Computed values

HISS predicts that the (11-20) surface of Li2BaSrSb2 in P-3m1 (9.7 Å film) has a theoretical direct band gap of 1.691 eV.

r²SCAN predicts that the (11-20) SrPb2Te3 surface in No. 164 (11.5-Å-thick slab) has a theoretical direct band gap of 1.150 eV.

HSE06+D3(BJ) gives a sheet of ThSe2Cl2 in C2/m (3 layers) a theoretical direct band gap of 2.277 eV and a hole conductivity effective mass (directional harmonic mean) of 2.963 m₀.

PBEsol gives KCl3 (potassium trichloride) in No. 2 a theoretical direct band gap of 2.446 eV.

HSE06 predicts that the (0 0 1) Rb2SrSnTe4 surface in No. 121 (8.0-Å-thick slab) has a theoretical direct band gap of 1.826 eV.

HSE06 predicts that the (0 1 0) Pb2SnS3 surface in No. 59 (18.6-Å-thick slab) has a theoretical direct band gap of 1.733 eV.

HSE12 gives a sheet of ordered W0.5Mo0.5SSe in No. 26 (2-layer slab) a theoretical direct band gap of 2.167 eV. Experiment gives W0.5Mo0.5SSe (alloy, P63/mmc) an optical gap of 1.74 eV (nanostructure, UV-Vis absorbance).

HSE06 gives KO3I in No. 11 a theoretical direct band gap of 4.073 eV. As measured, KO3I (P1) has an optical gap of 4.02 eV (single crystal, 298 K, optical absorption edge).

HSE06+D3 predicts that ZrSnSe4 in No. 13 has a theoretical direct band gap of 1.093 eV.

HISS predicts that the (0 1 0) Y5ScN6 surface in No. 12 (5.1-Å-thick slab) has a theoretical direct band gap of 0.621 eV.

TM gives Cs5AgBr4 in I4/mmm a theoretical direct band gap of 1.492 eV.

r2SCAN+SOC gives the (11-20) Ca2BiSb surface in No. 160 (9.8-Å-thick slab) (remark: doubtful: the gap is so narrow that the bands may be crossed or inverted) a theoretical direct band gap of 0.077 eV.